First-principles data

Formula, Space group, Case, Theory, Remark, Result, lab value
4H-Au, "P63/mmc, no. 194", -, DFT-LDA, -, lowest zone-center optical phonon frequency (negative if imaginary) 37.49 cm⁻¹, -
zinc-blende AlP, F-43m, +0.8% biaxial strain in the (110) plane, GGA-PBE, doubtful, effective mass of electrons 0.33 m₀, -
Ga2Al3P3As2, Imm2, -, GGA-PBE, -, atomic volume 22 Å³ per atom, -
vanadium tin platinum selenide VSnPtSe6, "P3m1, no. 156", "+2% biaxial strain in the (0001) plane, other dimensions held", rev-vdW-DF2, -, density of states N(E) averaged over approximately EF ± 0.2 eV 0.420 states/eV per atom; spin polarization P close to the Fermi level 72.97 %; largest on-site spin moment 1.503 μB; strain energy Es 8.149 meV per atom; average in-plane stress (tensile positive) 2.822 GPa, -
MgZnSiO4, "C2/m, no. 12", -, HSE06@PBE, -, calculated bandgap energy 5.3 eV, -
dysprosium nickel silicide DyNi2Si2, "I4/mmm, no. 139", -, AM05+U, "doubtful: the cells may be in different spin or electronic states, so their differences needn't come from the stated change", net spin moment 1.0 Bohr magnetons per atom, -
FeCo7 intermetallic, "P-6m2, no. 187", -0.8% biaxial strain in the (0001) plane, GGA-PBEsol, -, a-axis lattice constant 4.871 Å; lattice parameter c 4.016 Å; crystallographic density Dx 9.427 g/cc; mean nearest-neighbour distance 2.430 Å; minimum distance from Fe to its nearest neighbors 2.435 Å; longest Fe–neighbour distance in the first coordination sphere 2.455 Å, -
hafnium zirconium niobium nitride HfZrNbN3, "Imm2, no. 44", "+2.25% biaxial strain in the (100) plane, other dimensions held", GGA-PBE, -, density of states N(E) averaged over approximately EF ± 0.2 eV 0.362 states/eV per atom; average in-plane stress (tensile positive) 12.83 GPa, -
ordered Sn0.25Si0.75, "Fmm2, no. 42", +5.4% shear strain between [100] and [001], GFN1-xTB (tight binding), without LO-TO splitting, top zone-centre optical mode 473 cm⁻¹, -
TiCu2Al, P4mm, -, PET-OMat-S (machine-learned potential), -, atomic volume 14 Å³ per atom, TiCu2Al (Fm-3m): volume 13.66 Å³/atom (diffraction)
SnBi, I-4m2, +2.4% biaxial strain in the (100) plane, r²SCAN, -, atomic volume 31 Å³ per atom, -
aluminum antimonide AlSb, "F-43m, no. 216", -, GGA-PBEsol, -, crystallographic density Dx 4.228 g/cc; mean nearest-neighbour distance 2.667 Å; a-axis lattice constant 6.160 Å; average Al-site bond length (4 nearest neighbors) 2.667 Å, "density 4218 kg/m³, or 4.218 g/cm³ (298 K), a = 6.1 Å (zinc blende)"